| crystal | space group | case | lab value | theory | result |
|---|---|---|---|---|---|
| In4As3Sb | Amm2 | -4.5% biaxial strain in the (001) plane | - | DFT (PBEsol) | longest As bond length in the first coordination shell 2.649 Å; (001) out-of-plane strain 4.855 % |
| tetragonal PbTiO3 | P4mm | - | C33 66 GPa (tetragonal), C44 69 GPa (tetragonal), Poisson's ratio 0.2 (tetragonal perovskite), Debye temperature 337 K (polycrystal, calorimetric, specific heat) | PBE+U | C33 44.89 GPa; C44 36.65 GPa; νH 0.251; isotropic aggregate VP 4.042 km/s; transverse acoustic velocity vT in polycrystalline form 2.332 km/s; ΘD (elastic) 319.4 K |